First-principles data

## ordered W0.5Mo0.5S2 (space group No. 12), external pressure of 3 GPa
HSE03 results
calculated lowest direct bandgap: 1.869 eV
experiment: W0.5Mo0.5S2 (alloy, P63/mmc) at ambient pressure: smallest direct gap = 1.85 eV (photoluminescence)

## germanium
r²SCAN results
calculated lowest direct bandgap: 0.371 eV

## ordered Sn0.5Ge0.5O (space group No. 8)
HSE06@PBE results
calculated lowest direct bandgap: 2.694 eV

## Sn2S3Se (space group P3m1), +0.75% biaxial strain in the (0001) plane
HSE06@PBE results
calculated lowest direct bandgap: 1.653 eV

## molybdenum diselenide, two-dimensional (2D) nanosheet, under an in-plane biaxial strain of +1.5%
GFN1-xTB (tight binding) results
calculated lowest direct bandgap: 1.150 eV

## Cs3BiSbBr9 (space group P3m1), +1.2% uniaxial strain along [1-100]
PBE results
calculated lowest direct bandgap: 2.324 eV

## β-antimony(III) oxide, biaxially strained by +4.5% in the (001) plane, cell otherwise fixed
HSE06@PBE results
calculated lowest direct bandgap: 3.233 eV
experiment: unstrained Sb2O3 (Pccn): band gap = 3.32 eV (powder, UV-Vis diffuse reflectance)

## ordered Cs0.5Rb0.5Cl (space group No. 123)
PW91 results
calculated lowest direct bandgap: 4.923 eV